Computed values

In experiments on unstrained UAsTe (I4/mmm), the saturation moment per atom is 0.43 μB (magnetization). With AM05, we obtain for tetragonal UAsTe (P4/nmm) ((001)-plane biaxial strain: +3%) a total magnetic moment per atom of 0.70 μB per atom.